Calculated properties

r2SCAN predicts that a Va(Ta)^0 center in VTaTi2Si4 (space group Pmm2) (32-atom cell) has a near-Fermi-level density of states (DOS, window half-width ≈ 0.4 eV) of 0.539 states/eV per atom.
r2SCAN+rVV10 predicts that a N(O) center (next to 2 Ta and 1 W) in TaWO4 (space group P-421m) (1 in 16) has a near-Fermi-level density of states (DOS, window half-width ≈ 0.4 eV) of 0.336 states/eV per atom.
r2SCAN predicts that PdNiZn2 (space group Pmmm) has a near-Fermi-level density of states (DOS, window half-width ≈ 0.4 eV) of 0.304 states/eV per atom.
AM05 predicts that Zr2AlRu3 (space group P-3m1) has a near-Fermi-level density of states (DOS, window half-width ≈ 0.4 eV) of 0.380 states/eV per atom.
PBEsol predicts that N substituting for O in cubic perovskite BaMoO3 (space group Pm-3m) (16.7% N) has a near-Fermi-level density of states (DOS, window half-width ≈ 0.4 eV) of 0.330 states/eV per atom.
PBE predicts that face-centered cubic gold (remark: doubtful) has a near-Fermi-level density of states (DOS, window half-width ≈ 0.4 eV) of 0.331 states/eV per atom.
PW91 predicts that beta-strontium disilicide has a near-Fermi-level density of states (DOS, window half-width ≈ 0.4 eV) of 0.302 states/eV per atom.
PBEsol gives molybdenum mononitride (space group P63/mmc) a near-Fermi-level density of states (DOS, window half-width ≈ 0.4 eV) of 0.426 states/eV per atom.
GFN1-xTB (tight binding) predicts that a neutral Si vacancy in SiC (space group P63/mmc) (36-atom cell) has a near-Fermi-level density of states (DOS, window half-width ≈ 0.4 eV) of 0.365 states/eV per atom.
LDA (VWN) gives a Ru(Ir) center in pyrite-type iridium disulphide (1 in 8) (remark: doubtful) a near-Fermi-level density of states (DOS, window half-width ≈ 0.4 eV) of 0.630 states/eV per atom.
PBE predicts that Al2TaZr3C2 (space group P3m1) has a near-Fermi-level density of states (DOS, window half-width ≈ 0.4 eV) of 0.365 states/eV per atom.
LDA gives a v(Ti)^0 center (site 1 of 2) in W3Ti3C5 (space group Cm) (33-atom cell) a near-Fermi-level density of states (DOS, window half-width ≈ 0.4 eV) of 0.327 states/eV per atom.
revPBE predicts that ordered Ge0.5Si3Sn0.5C3 (space group Cm) has a near-Fermi-level density of states (DOS, window half-width ≈ 0.4 eV) of 0.129 states/eV per atom.
PBE gives Fe (space group Fm-3m) (remark: doubtful) a near-Fermi-level density of states (DOS, window half-width ≈ 0.4 eV) of 1.651 states/eV per atom.
r2SCAN predicts that a Cu(Cr)^0 center in copper thiochromite (space group I41/amd) (28-atom cell) has a near-Fermi-level density of states (DOS, window half-width ≈ 0.4 eV) of 0.377 states/eV per atom, a degree of spin polarisation around E_F of 43.82 %, a total magnetic moment per cell of 15.99 μ_B and a maximum spin magnetic moment on a single atom of 2.593 μ_B.
In experiments on Co (P63/mmc), the plasma energy is 3.97 eV (Drude fit by eye to infrared optical constants) and the product of resistivity and mean free path is 12.2 10⁻¹⁶ Ω m² (film, by Fuchs' model, Fuchs-Sondheimer fit of resistivity against thickness). In experiments on Co (cubic close-packed (fcc), nanocrystalline, Fm-3m), the ordered moment is 1.8 μB (film, 21.6 nm, for Co, 300 K, SQUID magnetometry). WC gives fcc cobalt metal a near-Fermi-level density of states (DOS, window half-width ≈ 0.4 eV) of 1.070 states/eV per atom, a degree of spin polarisation around E_F of -68.49 %, a maximum spin magnetic moment on a single atom of 1.691 μ_B, a ħω_p (directional average) of 7.365 eV and an orientationally averaged ρλ figure of merit of 4.572 10⁻¹⁶ Ω m².